Computed values

Within r²SCAN, K₃AuSi₄ (Pmmn, orthorhombic) is found to have a density of 3.035 g/cm³, a mean distance to the nearest neighbour of 2.759 Å, a lattice constant a of 6.690 Å, a lattice constant b of 11.82 Å, a lattice constant c of 5.900 Å and a mean distance from Si to its 4 nearest neighbours of 2.464 Å.

ZrGeO₄ (Cmmm, orthorhombic) was studied in GGA-PBEsol, where its formation energy equals -2.5 eV per atom.

Within LDA, the (11-20) surface of Si3C2Ge (P3m1) (9.8 Å film) is found to have a work function of 4.7 eV.

The (111) surface of antifluorite Li2Se (Fm-3m) (17.4 Å film) was studied in PBEsol+SOC, where its calculated smallest direct gap equals 3.028 eV.

Within GGA-PBEsol, Cr₂SiO₄ (Fdd2, orthorhombic) is found to have a calculated widest gap near the Fermi level of 1.639 eV and a calculated gap between filled and empty levels of 1.639 eV.

Sc substituting for Zr in ZrSiC2 (P63mc) (25% Sc) was studied in GGA-PBEsol, where its calculated gap between filled and empty levels equals 0.000 eV.

Cl substituting for S (next to 3 W) in NbWS4 (P-6m2) (1 in 16) was studied in r²SCAN (remark: doubtful: it includes the strain energy of another functional's geometry), where its substitution energy equals 0.9 eV.

GeSiO4 (P21/c) was studied in r²SCAN, where its calculated band gap equals 3.4 eV.

Within GGA-PBEsol, hcp Ni (P63/mmc) is found to have a volume of 10 Å³ per atom. Experiment gives Ni (Fm-3m) a volume of 10.94 Å³/atom (293 K, diffraction).

Within GGA-PBEsol, the (100) face of RuIr₂Si₆ (I4/mmm, tetragonal) (7.9 Å film) is found to have a surface energy of 1.5 J/m².

Within SevenNet-l3i5 (machine-learned potential), ordered In₀.₂₅Ga₀.₅Al₀.₂₅Sb (Cm, monoclinic) is found to have an elastic Debye temperature of 189.1 K.

Within rev-vdW-DF2, a neutral H interstitial defect in ZrN (I4/mmm, tetragonal) (under -0.75% of biaxial strain in the (001) plane, 32-atom cell) is found to have a density of states within about 0.4 eV of the Fermi level of 0.310 states/eV per atom.

ordered SnS₁.₂₅Se₀.₇₅ (Cm, monoclinic) was studied in GGA-PBEsol, where its volume equals 24 Å³ per atom.

Within PET-MAD-S 1.6+D3(BJ) (machine-learned potential), delafossite CuInO2 (R-3m) is found to have a volume of 13 Å³ per atom. As measured, CuInO2 (R-3m) has a volume of 13.60 Å³/atom (diffraction).

A neutral missing Mg atom in ordered Mg₀.₇₅Zn₀.₂₅O (Pm3̄m, cubic) (32-atom cell) was studied in HSE06 (remark: doubtful: the moment doesn't fit the electron count, so bands are partly filled on this k-mesh), where its calculated widest gap near the Fermi level equals 3.981 eV, its calculated gap between filled and empty levels equals 0.000 eV, its net spin moment of the cell equals 0.750 μB and its largest spin moment on one atom equals 0.103 μB.

Within GGA-PBEsol, ordered AlSb₀.₂₅P₀.₇₅ (P4̄3m, cubic) is found to have a mean electron effective mass of 0.23 electron masses.

3R-AgRhO₂ was studied in MACE-MPA-0 (machine-learned potential), where its volume equals 13 Å³ per atom.

Within r²SCAN, a neutral Li interstitial defect in ordered In₀.₅Al₀.₅N (R3̄m, rhombohedral) (under -0.5% of biaxial strain in the (0001) plane (on the ordered crystal's own axes), 28-atom cell, from the pure elements) (remark: doubtful: it includes the strain energy of another functional's geometry) is found to have a formation energy of 3.9 eV.

Within GGA-PBEsol, a neutral Si-on-Ge antisite (site 5 of 7) in ordered Ge₀.₈₇₅Si₀.₁₂₅ (Pmn2₁, orthorhombic) (32-atom cell, Ge-rich) (remark: doubtful: the k-mesh, or the interpolation on it, may be too coarse) is found to have a formation energy of -0.2 eV.

A thin film exposing the (111) face of RuGe₂ (about 14 Å thick, with Ag for the outermost Ge) was studied in GGA-PBEsol, where its calculated band gap equals 0.0 eV.

Within GGA-PBEsol, Be₉MgGa₂ (P6̄2m, hexagonal) is found to have a volume of 11 Å³ per atom.

Within GGA-PBE, the (010) face of MnFeP₂ (Pmn2₁, orthorhombic) (15.5 Å film) is found to have a net magnetic moment of 0.4 μB per atom.

Within GGA-PBEsol, HfTi4N5 (Immm) is found to have a formation energy of -1.9 eV per atom.

AuTl₂ (I4/mcm, tetragonal) was studied in GGA-PBE, where its lattice constant a equals 7.431 Å, its lattice constant c equals 5.756 Å, its density equals 12.66 g/cm³, its mean distance to the nearest neighbour equals 3.065 Å and its mean distance from Tl to its 15 nearest neighbours equals 3.569 Å. In the lab, it shows a = 7.07, c = 5.55 Å (CuAl2 type (C16), metastable, splat cooled).

The (110) face of LaAlGe (I4₁md, tetragonal) (7.7 Å film) was studied in GGA-PBE, where its work function equals 3.6 eV.

The (110) face of Lu₂Si₂O₇ (C2/m, monoclinic) (5.3 Å film) was studied in HSE06, where its calculated smallest direct gap equals 5.222 eV. In the lab, bulk Lu2Si2O7 (C2/m) shows an optical gap of 7.15 eV (10 K, exciton peak in synchrotron VUV luminescence excitation).

A neutral Zr vacancy in Zr2InC MAX phase (P63/mmc) (32-atom cell) was studied in GGA-PBE, where its density of states within about 0.4 eV of the Fermi level equals 0.474 states/eV per atom.

Within r²SCAN, a neutral Sc vacancy (site 3 of 3) in Y2Sc3InN6 (Pm) (36-atom cell, from the pure elements) (remark: doubtful: it includes the strain energy of another functional's geometry) is found to have a formation energy of 10.0 eV.

The (110) face of zinc-blende InSb (4.7 Å film) was studied in GGA-PBE, where its electron affinity equals 3.8 eV. Experimentally, the (110) surface of InSb (F-43m) has an electron affinity of 4.59 eV (single crystal, (110) face, photoelectric threshold minus gap).

Within MACE-MPA-0 (machine-learned potential), PtS₂ (Pa3̄, cubic) is found to have a volume of 17 Å³ per atom. Experimentally, PtS2 (P-3m1) has a volume of 18.26 Å³/atom (diffraction).

Within GGA-PBEsol, the (10-10) surface of AuFeTe2 (P-3m1) (7.2 Å film) (remark: doubtful) is found to have a mean distance to the nearest neighbour of 2.597 Å, a distance between the film's outermost nuclei of 5.773 Å and a shortest distance between two atoms of 2.518 Å.

Within r²SCAN, Ge replacing P in ordered AlP₀.₂₅As₀.₇₅ (R3m, rhombohedral) (1 in 4) is found to have a substitution energy of 2.5 eV.